First-principles data

HSE06 gives ordered Hf0.5Zr0.5SiC2 [P3m1, trigonal] a theoretical band gap Eg of 1.5 eV.

r2SCAN predicts that the (101) MgCa4Sr surface [P4/mmm, tetragonal] (t_film = 11.6 Å) has a mean nearest-neighbour distance of 3.659 angstrom, a film thickness t from the outermost nuclear positions of 10.39 angstrom and a shortest nearest-neighbor distance of 3.338 angstrom.

HSE06 predicts that an O-on-S substitution (site 2 of 2) in SrB2S4 [P2/m, monoclinic] (sublattice concentration 1/16) has a substitutional energy of -2.3 eV.

r2SCAN gives PbCsBr3 [Cmcm, orthorhombic] a lattice parameter along the a axis of 4.511 angstrom, a b lattice parameter of 14.88 angstrom and a lattice constant c of 11.59 angstrom.

LDA gives GaIn2BSb4 [Pmm2, orthorhombic] a mean density of states in a window of roughly ±0.4 eV centred on EF of 0.091 states/eV per atom.

SevenNet-l3i5 (machine-learned potential) predicts that Ruddlesden-Popper Cd2Rb3Cl7 has an incompressibility of 21 GPa.

MACE-MPA-0 (machine-learned potential) predicts that Pd2Pt3Fe5 [P4/mmm, tetragonal] has an E_f of -0.2 eV per atom.

LDA predicts that the (110) CdPo surface [F-43m, cubic] (t_film = 11.8 Å) has an ionisation energy of 5.1 eV.

HSE12 gives a sheet of InRhF6 [C2/m] (2 layers) an ionisation energy of 9.5 eV.

PBEsol predicts that the (110) PtFeTi2Sb2 surface [I-42d, tetragonal] (t_film = 4.3 Å) has an ionisation energy of 4.2 eV.

LDA gives a freestanding sheet of ordered GeS1.5Te0.25Se0.25 (remark: doubtful: it includes the strain energy of another functional's geometry) a ΔE_mix vs. isostructural 2D Ge2S3Se and 2D Ge2S3Te of -0.840 meV per atom.

OFR2 gives a N-on-O substitution (4-fold site) in FeRbS2O8 [P-3, trigonal] (sublattice concentration 1/24) (remark: not the ground state) a total magnetic moment per cell of 16 μ_B and a maximum atom-resolved spin moment of 4.038 μ_B.

LAK gives the (001) trirutile-type Bi2MgO6 surface (t_film = 9.8 Å) a theoretical lowest direct bandgap of 0.870 eV. Measurements on Bi2MgO6 (P42/mnm) find an optical gap of 1.8 eV (at an unstated temperature, on a degenerate n-type polycrystal).

SCAN+rVV10 predicts that a Ba-on-K substitution in ordered Cs0.5K0.5O [C2/c, monoclinic] (sublattice concentration 1/8) (remark: doubtful) has a total magnetic moment per cell of 0.079 μ_B and a maximum atom-resolved spin moment of 0.001 μ_B.

evGW0@r2SCAN gives a Sb-on-As substitution in CuTl2AsO4 [P21, monoclinic] (sublattice concentration 1/4) a theoretical widest DOS gap near the Fermi level EF of 3.318 eV and a theoretical occupied-unoccupied gap of 3.318 eV.

LDA gives the (110) surface of PuBi [Fm-3m] (8.9 Å film) (remark: not the ground state) a theoretical band gap Eg of 0.0 eV.

r2SCAN predicts that a neutral Ca vacancy (next to 6 Ba and 6 Ca) in Ba4Ca5 [I4/mmm] (27-atom cell) has a mean density of states in a window of roughly ±0.4 eV centred on EF of 1.429 states/eV per atom.

PBEsol predicts that TiTa2Si2 [P4/mbm] has a mean density of states in a window of roughly ±0.4 eV centred on EF of 0.360 states/eV per atom.

PBEsol gives the (110) anticotunnite Cs2S surface (t_film = 13.5 Å) a γ_surf of 0.2 J m-2.

PBEsol predicts that a Cd-on-Hg substitution (3-fold site) in HgBaSe2 [Pmc21, orthorhombic] (25% Cd-doped) has a theoretical widest DOS gap near the Fermi level EF of 0.897 eV and a theoretical occupied-unoccupied gap of 0.897 eV. Experimentally, undoped HgBaSe2 (Pmc21) has a band gap of 1.56 eV (optical diffuse reflectance spectroscopy).

r2SCAN gives a Co-on-Si substitution in orthorhombic MgSiN2 [Pna21, orthorhombic] (sublattice concentration 1/8) a total magnetic moment per cell of 5 μ_B and a maximum atom-resolved spin moment of 2.924 μ_B.

HSE06 predicts that HgCd2O3 [Imm2, orthorhombic] (remark: doubtful: it includes the strain energy of another functional's geometry) has an E_f of -0.7 eV per atom.

HISS predicts that a neutral Si vacancy in Y6Si2PTe3 [C2/m] (36-atom cell) has a mean density of states in a window of roughly ±0.4 eV centred on EF of 0.266 states/eV per atom.

PBEsol predicts that Mn3Pt [Pm-3m] has a lattice parameter along the a axis of 3.592 angstrom.